Formula & Symmetry & System & lab value & Method & Computed E$_{gap}$ [eV] \\
\hline
hexagonal trisodium antimonide & P6$_{3}$/mmc & at 1 GPa & Na3Sb (hexagonal, Na3As type, P63/mmc): band gap 1.1 eV (n-type) & HSE06@PBE & 1.2 \\
HfSi4C3Ge2 & I-4m2 & -3% uniaxial strain along [001] & - & DFT (PBEsol) & 0.0 \\
Ta2NbW2C5 & R-3m & at 2.5 GPa & - & RPBE & 0.0 \\
Cd3HgZn2Se6 & P3m1 & +1.5% biaxial strain in the (0001) plane, other dimensions held & - & HSE06@PBE & 0.9 \\
ZnIn$_{2}$Te$_{4}$ (zinc indium telluride) & I-4 & - & band gap 1.4 eV (roughly, a direct gap, at an unstated temperature, by optical absorption) & HSE06@PBE & 1.7 \\
ordered Hg$_{0.5}$Zn$_{0.5}$S$_{0.5}$Se$_{0.5}$ & R3m & +1% uniaxial strain along [0001] & - & HSE06@PBE & 1.2 \\
YGa$_{4}$InN$_{6}$ & P3m1 & - & - & PBEsol0 & 2.5 \\
TiWO$_{4}$ & Pmn2$_{1}$ & +2% biaxial strain in the (001) plane & - & DFT-LDA & 0.0 \\